ZnO (zinc(II) oxide), temperature: 300; Boltzmann equation in r²SCAN; orientation-averaged phonon thermal conductivity at 300 K from r²SCAN Boltzmann transport calculations 47.88 W/m·K; minimum principal component of κph(300 K) from the BTE at the r²SCAN level 45.32 W/m·K; max/min LTC anisotropy at 300 K (DFT-r2SCAN + BTE) 1.17; mean relative spectral width of the phonon modes at 300 K from Boltzmann transport theory at the r²SCAN level 0.78 %; Wigner coherence term as a fraction of the total lattice thermal conductivity at 300 K (r2SCAN, Boltzmann transport) 0.20 %; vs lab value: thermal conductivity 54 W/(m K) (300 K, handbook value)
NaGaSb4 (space group Pnma), temperature: 300; Boltzmann equation in r²SCAN+rVV10; orientation-averaged phonon thermal conductivity at 300 K from r²SCAN Boltzmann transport calculations 0.81 W/m·K; minimum principal component of κph(300 K) from the BTE at the r²SCAN level 0.48 W/m·K; max/min LTC anisotropy at 300 K (DFT-r2SCAN + BTE) 3.07; mean relative spectral width of the phonon modes at 300 K from Boltzmann transport theory at the r²SCAN level 3.92 %; Wigner coherence term as a fraction of the total lattice thermal conductivity at 300 K (r2SCAN, Boltzmann transport) 14.05 %
BeAlSiO3N (space group P21/m, monoclinic), temperature: 300, grain: 20; Boltzmann equation in r²SCAN; orientation-averaged phonon thermal conductivity at 300 K from r²SCAN Boltzmann transport calculations 78.33 W/m·K; minimum principal component of κph(300 K) from the BTE at the r²SCAN level 53.44 W/m·K; max/min LTC anisotropy at 300 K (DFT-r2SCAN + BTE) 2.33; mean relative spectral width of the phonon modes at 300 K from Boltzmann transport theory at the r²SCAN level 0.36 %; Wigner coherence term as a fraction of the total lattice thermal conductivity at 300 K (r2SCAN, Boltzmann transport) 0.31 %; average lattice thermal conductivity at 300 K for a grain size of 20 nm (r2SCAN) 17.5 W/m·K
Ga2GeO5 (space group P-1), temperature: 300; Boltzmann equation in r²SCAN; orientation-averaged phonon thermal conductivity at 300 K from r²SCAN Boltzmann transport calculations 9.66 W/m·K; smallest principal value of the lattice thermal conductivity tensor at 300 K calculated with the r²SCAN functional 7.90 W/m·K; max/min LTC anisotropy at 300 K (DFT-r2SCAN + BTE) 1.45; mean relative spectral width of the phonon modes at 300 K from Boltzmann transport theory at the r²SCAN level 1.66 %; Wigner coherence term as a fraction of the total lattice thermal conductivity at 300 K (r2SCAN, Boltzmann transport) 6.36 %
HfNb3O6 (space group R-3, rhombohedral), temperature: 300, grain: 50; Boltzmann equation in r²SCAN; orientation-averaged phonon thermal conductivity at 300 K from r²SCAN Boltzmann transport calculations 13.36 W/m·K; minimum principal component of κph(300 K) from the BTE at the r²SCAN level 12.68 W/m·K; max/min LTC anisotropy at 300 K (DFT-r2SCAN + BTE) 1.16; mean relative spectral width of the phonon modes at 300 K from Boltzmann transport theory at the r²SCAN level 0.91 %; Wigner coherence term as a fraction of the total lattice thermal conductivity at 300 K (r2SCAN, Boltzmann transport) 1.65 %; average lattice thermal conductivity at 300 K for a grain size of 50 nm (r2SCAN) 4.1 W/m·K
NiZr(BO3)2 (space group R-3, rhombohedral), temperature: 300; Boltzmann equation in r²SCAN (remark: without scattering by spins); orientation-averaged phonon thermal conductivity at 300 K from r²SCAN Boltzmann transport calculations 9.06 W/m·K; minimum principal component of κph(300 K) from the BTE at the r²SCAN level 8.29 W/m·K; max/min LTC anisotropy at 300 K (DFT-r2SCAN + BTE) 1.14
Ga2Te5 (digallium pentatelluride) (space group Cmc21, orthorhombic), temperature: 300; Boltzmann equation in r²SCAN+rVV10; orientation-averaged phonon thermal conductivity at 300 K from r²SCAN Boltzmann transport calculations 2.63 W/m·K; minimum principal component of κph(300 K) from the BTE at the r²SCAN level 0.70 W/m·K; max/min LTC anisotropy at 300 K (DFT-r2SCAN + BTE) 8.15; mean relative spectral width of the phonon modes at 300 K from Boltzmann transport theory at the r²SCAN level 1.68 %; Wigner coherence term as a fraction of the total lattice thermal conductivity at 300 K (r2SCAN, Boltzmann transport) 2.66 %
AlCrP2O2N4 (space group Pmc21), temperature: 300, grain: 20; Boltzmann equation in r²SCAN (remark: without scattering by spins); orientation-averaged phonon thermal conductivity at 300 K from r²SCAN Boltzmann transport calculations 58.48 W/m·K; minimum principal component of κph(300 K) from the BTE at the r²SCAN level 32.43 W/m·K; max/min LTC anisotropy at 300 K (DFT-r2SCAN + BTE) 2.69; average lattice thermal conductivity at 300 K for a grain size of 20 nm (r2SCAN) 12.8 W/m·K
Hg2GeTe4 (space group I-4, tetragonal), temperature: 300; Boltzmann equation in r²SCAN+rVV10; orientation-averaged phonon thermal conductivity at 300 K from r²SCAN Boltzmann transport calculations 1.09 W/m·K; minimum principal component of κph(300 K) from the BTE at the r²SCAN level 0.79 W/m·K; max/min LTC anisotropy at 300 K (DFT-r2SCAN + BTE) 1.58; mean relative spectral width of the phonon modes at 300 K from Boltzmann transport theory at the r²SCAN level 2.72 %; Wigner coherence term as a fraction of the total lattice thermal conductivity at 300 K (r2SCAN, Boltzmann transport) 5.09 %; vs lab value: thermal conductivity 1 W/(m K) (polycrystal, 323 K, less the electrons' part)
Ga3Al5O12 (space group P1, triclinic), temperature: 300; Boltzmann equation in r²SCAN; orientation-averaged phonon thermal conductivity at 300 K from r²SCAN Boltzmann transport calculations 20.51 W/m·K; smallest principal value of the lattice thermal conductivity tensor at 300 K calculated with the r²SCAN functional 16.5 W/m·K; max/min LTC anisotropy at 300 K (DFT-r2SCAN + BTE) 1.44; mean relative spectral width of the phonon modes at 300 K from Boltzmann transport theory at the r²SCAN level 0.89 %; Wigner coherence term as a fraction of the total lattice thermal conductivity at 300 K (r2SCAN, Boltzmann transport) 2.56 %
CuZnAuSiTe4 (space group I-4), temperature: 300; Boltzmann equation in r²SCAN+rVV10; orientation-averaged phonon thermal conductivity at 300 K from r²SCAN Boltzmann transport calculations 1.04 W/m·K; minimum principal component of κph(300 K) from the BTE at the r²SCAN level 0.82 W/m·K; max/min LTC anisotropy at 300 K (DFT-r2SCAN + BTE) 1.40; mean relative spectral width of the phonon modes at 300 K from Boltzmann transport theory at the r²SCAN level 3.76 %; Wigner coherence term as a fraction of the total lattice thermal conductivity at 300 K (r2SCAN, Boltzmann transport) 8.37 %
AlSiCN (space group P3m1, trigonal), temperature: 300, grain: 20; Boltzmann equation in r²SCAN+rVV10; orientation-averaged phonon thermal conductivity at 300 K from r²SCAN Boltzmann transport calculations 296.59 W/m·K; minimum principal component of κph(300 K) from the BTE at the r²SCAN level 231.67 W/m·K; max/min LTC anisotropy at 300 K (DFT-r2SCAN + BTE) 1.42; mean relative spectral width of the phonon modes at 300 K from Boltzmann transport theory at the r²SCAN level 0.18 %; Wigner coherence term as a fraction of the total lattice thermal conductivity at 300 K (r2SCAN, Boltzmann transport) 0.02 %; r²SCAN+rVV10 κl,avg at T = 300 K and grain size d = 20 nm 30.0 W/m·K
BeAlB (space group F-43m), temperature: 300, grain: 20; Boltzmann equation in r²SCAN (remark: without scattering by electrons); orientation-averaged phonon thermal conductivity at 300 K from r²SCAN Boltzmann transport calculations 29.19 W/m·K; minimum principal component of κph(300 K) from the BTE at the r²SCAN level 29.19 W/m·K; max/min LTC anisotropy at 300 K (DFT-r2SCAN + BTE) 1.00; average lattice thermal conductivity at 300 K for a grain size of 20 nm (r2SCAN) 9.4 W/m·K
VO (vanadium monoxide) (space group P63/mmc, hexagonal), temperature: 300, grain: 20; Boltzmann equation in r²SCAN (remark: without scattering by spins); orientation-averaged phonon thermal conductivity at 300 K from r²SCAN Boltzmann transport calculations 61.80 W/m·K; minimum principal component of κph(300 K) from the BTE at the r²SCAN level 61.26 W/m·K; max/min LTC anisotropy at 300 K (DFT-r2SCAN + BTE) 1.03; average lattice thermal conductivity at 300 K for a grain size of 20 nm (r2SCAN) 14.1 W/m·K
CoSc(BO3)2 (space group R-3), temperature: 300; Boltzmann equation in r²SCAN; orientation-averaged phonon thermal conductivity at 300 K from r²SCAN Boltzmann transport calculations 25.87 W/m·K; minimum principal component of κph(300 K) from the BTE at the r²SCAN level 20.47 W/m·K; max/min LTC anisotropy at 300 K (DFT-r2SCAN + BTE) 1.40; mean relative spectral width of the phonon modes at 300 K from Boltzmann transport theory at the r²SCAN level 0.81 %; Wigner coherence term as a fraction of the total lattice thermal conductivity at 300 K (r2SCAN, Boltzmann transport) 1.11 %
ZnB3As3Se (space group R3m, rhombohedral), temperature: 300; Boltzmann equation in r²SCAN; orientation-averaged phonon thermal conductivity at 300 K from r²SCAN Boltzmann transport calculations 21.52 W/m·K; smallest principal value of the lattice thermal conductivity tensor at 300 K calculated with the r²SCAN functional 18.4 W/m·K; max/min LTC anisotropy at 300 K (DFT-r2SCAN + BTE) 1.52; mean relative spectral width of the phonon modes at 300 K from Boltzmann transport theory at the r²SCAN level 0.70 %; Wigner coherence term as a fraction of the total lattice thermal conductivity at 300 K (r2SCAN, Boltzmann transport) 0.65 %
BeTa2SiO8 (space group I-4m2), temperature: 300; Boltzmann equation in r²SCAN; orientation-averaged phonon thermal conductivity at 300 K from r²SCAN Boltzmann transport calculations 13.89 W/m·K; minimum principal component of κph(300 K) from the BTE at the r²SCAN level 12.79 W/m·K; max/min LTC anisotropy at 300 K (DFT-r2SCAN + BTE) 1.13; mean relative spectral width of the phonon modes at 300 K from Boltzmann transport theory at the r²SCAN level 1.40 %; Wigner coherence term as a fraction of the total lattice thermal conductivity at 300 K (r2SCAN, Boltzmann transport) 3.05 %
NbRhGe (space group F-43m, cubic), temperature: 300, grain: 20; Boltzmann equation in r²SCAN+rVV10; orientation-averaged phonon thermal conductivity at 300 K from r²SCAN Boltzmann transport calculations 36.41 W/m·K; minimum principal component of κph(300 K) from the BTE at the r²SCAN level 36.41 W/m·K; max/min LTC anisotropy at 300 K (DFT-r2SCAN + BTE) 1.00; mean relative spectral width of the phonon modes at 300 K from Boltzmann transport theory at the r²SCAN level 0.24 %; Wigner coherence term as a fraction of the total lattice thermal conductivity at 300 K (r2SCAN, Boltzmann transport) 0.42 %; r²SCAN+rVV10 κl,avg at T = 300 K and grain size d = 20 nm 9.23 W/m·K
Hg2CdZnS4 (space group P-42m, tetragonal), temperature: 300; Boltzmann equation in r²SCAN+rVV10; orientation-averaged phonon thermal conductivity at 300 K from r²SCAN Boltzmann transport calculations 1.04 W/m·K; minimum principal component of κph(300 K) from the BTE at the r²SCAN level 0.73 W/m·K; max/min LTC anisotropy at 300 K (DFT-r2SCAN + BTE) 1.61; average frequency-normalised phonon broadening at 300 K from r2SCAN including dispersion interactions 4.3 %; Wigner coherence term as a fraction of the total lattice thermal conductivity at 300 K (r2SCAN, Boltzmann transport) 12.66 %
Zn4Be3Si3O13 (space group P-43n, cubic), temperature: 300; Boltzmann equation in r²SCAN; orientation-averaged phonon thermal conductivity at 300 K from r²SCAN Boltzmann transport calculations 18.93 W/m·K; minimum principal component of κph(300 K) from the BTE at the r²SCAN level 18.93 W/m·K; max/min LTC anisotropy at 300 K (DFT-r2SCAN + BTE) 1.00; mean relative spectral width of the phonon modes at 300 K from Boltzmann transport theory at the r²SCAN level 1.10 %; Wigner coherence term as a fraction of the total lattice thermal conductivity at 300 K (r2SCAN, Boltzmann transport) 3.32 %
ZrSnO4 (space group P2/c), temperature: 300; Boltzmann equation in r²SCAN; orientation-averaged phonon thermal conductivity at 300 K from r²SCAN Boltzmann transport calculations 12.53 W/m·K; smallest principal value of the lattice thermal conductivity tensor at 300 K calculated with the r²SCAN functional 10.3 W/m·K; max/min LTC anisotropy at 300 K (DFT-r2SCAN + BTE) 1.38; mean relative spectral width of the phonon modes at 300 K from Boltzmann transport theory at the r²SCAN level 1.36 %; Wigner coherence term as a fraction of the total lattice thermal conductivity at 300 K (r2SCAN, Boltzmann transport) 3.08 %
VO(OH) (space group Cmc21), temperature: 300; Boltzmann equation in r²SCAN+rVV10 (remark: without scattering by spins); orientation-averaged phonon thermal conductivity at 300 K from r²SCAN Boltzmann transport calculations 19.73 W/m·K; lattice thermal conductivity along the least conductive direction at 300 K (dispersion-corrected r2SCAN) 5.51 W/m·K; max/min LTC anisotropy at 300 K (DFT-r2SCAN + BTE) 4.99
CdZnBr4 (space group I41cd, tetragonal), temperature: 300; Boltzmann equation in r²SCAN+rVV10; orientation-averaged phonon thermal conductivity at 300 K from r²SCAN Boltzmann transport calculations 0.29 W/m·K; minimum principal component of κph(300 K) from the BTE at the r²SCAN level 0.29 W/m·K; max/min LTC anisotropy at 300 K (DFT-r2SCAN + BTE) 1.07; average frequency-normalised phonon broadening at 300 K from r2SCAN including dispersion interactions 4.5 %; proportion of κ_lat due to interband phonon tunnelling at 300 K (r2SCAN with vdW interactions) 48 %
PdSe (space group P42/m), temperature: 300, grain: 50; Boltzmann equation in r²SCAN (remark: without scattering by electrons); orientation-averaged phonon thermal conductivity at 300 K from r²SCAN Boltzmann transport calculations 9.08 W/m·K; minimum principal component of κph(300 K) from the BTE at the r²SCAN level 7.24 W/m·K; max/min LTC anisotropy at 300 K (DFT-r2SCAN + BTE) 1.38; average lattice thermal conductivity at 300 K for a grain size of 50 nm (r2SCAN) 3.5 W/m·K